First-principles data

With HSE, we obtain for cubic antiperovskite Ca3GeO an atomic volume of 21.0 Å^3/atom. In experiments on it, the volume is 21.14 Å³/atom (diffraction). With HSE03, we obtain for Hf2AlSi2 (Immm) (-1.6% biaxial strain in the (010) plane) a calculated E_gap of 0.00 eV. With PET-MAD-S 1.6 (machine-learned potential), we obtain for TaNb2Si2 (P4/mbm) a lowest ω_opt(Γ) (< 0 if imaginary) of 110.1 cm⁻¹. With PET-OMat-S (machine-learned potential), we obtain for CuRhScSi2 (#119) a lowest ω_opt(Γ) (< 0 if imaginary) of 129.1 cm⁻¹. Calculations on Li5O5Ta (#12) with GGA-PBEsol yield a lowest ω_opt(Γ) (< 0 if imaginary) of 107.6 cm⁻¹, a lattice thermal conductivity (κxx + κyy + κzz)/3 at 300 K of 4.834 W m-1 K-1 and a lattice thermal conductivity (κxx + κyy + κzz)/3 at 300 K with one isotope per element of 4.856 W m-1 K-1. With r2SCAN+rVV10, we obtain for InSc2Te2Y (#99) (under biaxial strain of -0.8% in the (001) plane) a density of states within about 0.2 eV of the Fermi energy of 0.962 states/eV per atom. With PET-OMAD-S (machine-learned potential), we obtain for Mg4RbSr (#216) an incompressibility of 19 GPa. With SevenNet-0 (machine-learned potential), we obtain for ordered K0.5Na0.5ZrO3 (#8) an ω_max(Γ) of the simulation cell of 844.9 cm⁻¹. With r²SCAN, we obtain for NiScZn4 (#187) a calculated E_gap of 0.00 eV. Calculations on NTi2Zn MAX phase ((0001) plane strained biaxially by +2%, remaining dimensions unchanged) with HSE (remark: without LO-TO splitting) yield a highest Γ-point phonon frequency of 589 cm⁻¹. Calculations on CuNb (#63) with GGA-PBEsol yield an atomic volume of 14.5 Å^3/atom. Calculations on GaNi4Ta (#216) with GGA-PBEsol (remark: without LO-TO splitting) yield a highest Γ-point phonon frequency of 435 cm⁻¹. Calculations on In3Al3P5As (Cm) with r²SCAN yield a lowest ω_opt(Γ) (< 0 if imaginary) of 59.01 cm⁻¹. With rVV10, we obtain for Se4Sn2Te2V (#12) (remark: not the ground state) a formation energy from the elements of -0.29 eV atom⁻¹. Calculations on Au6HfPd2Sc3 (#107) with GGA-PBEsol yield an atomic volume of 17.5 Å^3/atom. With SevenNet-l3i5+D3(BJ) (machine-learned potential), we obtain for AlAs4GaIn4P2 (#8) a formation energy from the elements of -0.23 eV atom⁻¹. With GGA-PBEsol, we obtain for CdZn4S3Te2 (R3m) (at 1 GPa) an atomic volume of 23.3 Å^3/atom. With PET-OMat-S (machine-learned potential), we obtain for BaMg2P2 (#164) a formation energy from the elements of -0.94 eV atom⁻¹. Calculations on ordered Mg0.6Zn0.4Te (#119) with r2SCAN+D3(BJ) (remark: without LO-TO splitting) yield a highest Γ-point phonon frequency of 304 cm⁻¹. Calculations on ordered CuS0.5Te0.5 (#115) (under biaxial strain of +1.6% in the (100) plane) with r²SCAN yield a density of states within about 0.2 eV of the Fermi energy of 0.633 states/eV per atom, a Fermi-surface average of vF of 4.637 10⁵ m/s, a free-carrier plasma energy averaged over all directions of 4.667 eV, a bulk resistivity × MFP, directional mean of 12.94 10⁻¹⁶ Ω m², an energy relative to the unstrained structure of 3.371 meV per atom and a mean in-plane stress (negative in compression) of 1.443 GPa. Calculations on BiPSr2Zn (#11) with M06-SX yield a calculated E_gap of 0.84 eV. With r²SCAN, we obtain for Ca2Co4B4ON (Cmmm) an incompressibility of 196 GPa. Calculations on CsCl-type iron monosilicide (under biaxial strain of +2% in the (110) plane) with HSE12s yield a calculated E_gap of 0.00 eV. When unstrained FeSi (ε, B20, P213) is measured, the band gap is 0.06 eV. With DFT-LDA, we obtain for NiAs-type BaO (P63/mmc) (started as P63/mmc) an atomic volume of 19.3 Å^3/atom. Calculations on titanium ditelluride (#227) with LDA (VWN) yield a density of states within about 0.4 eV of the Fermi energy of 0.574 states/eV per atom. Calculations on BIn4P5 (#119) with PET-MAD-S 1.6 (machine-learned potential) yield an atomic volume of 22.5 Å^3/atom. With CAM-B3LYP, we obtain for ordered Hf0.5Zr0.25Ti0.25S2 (#6) a calculated E_gap of 3.95 eV. Calculations on ordered RuAl0.5Ga0.5 (#123) with PBEsol+DMFT yield a calculated E_gap of 0.00 eV. With GGA-PBEsol, we obtain for MgRu2V (#225) (at a pressure of 10 GPa) a density of states within about 0.2 eV of the Fermi energy of 0.850 states/eV per atom and a Fermi-surface average of vF of 3.631 10⁵ m/s. With LDA+SOC, we obtain for lithium thioantimonate (#215) (remark: doubtful: it includes the strain energy of another functional's geometry) a formation energy from the elements of -0.90 eV atom⁻¹. With r²SCAN, we obtain for Nb2S5 (#12) a crystallographic density Dx of 2.734 g cm⁻³, an average nearest-neighbor distance of 2.289 Å, a cell length a of 9.673 Å, a length of lattice vector b of 8.351 Å, a c-axis length of 6.499 Å and a β (conventional cell) of 126.8 deg. With GGA-PBEsol, we obtain for I5Na4Tl (#71) (remark: without LO-TO splitting) a highest Γ-point phonon frequency of 156 cm⁻¹.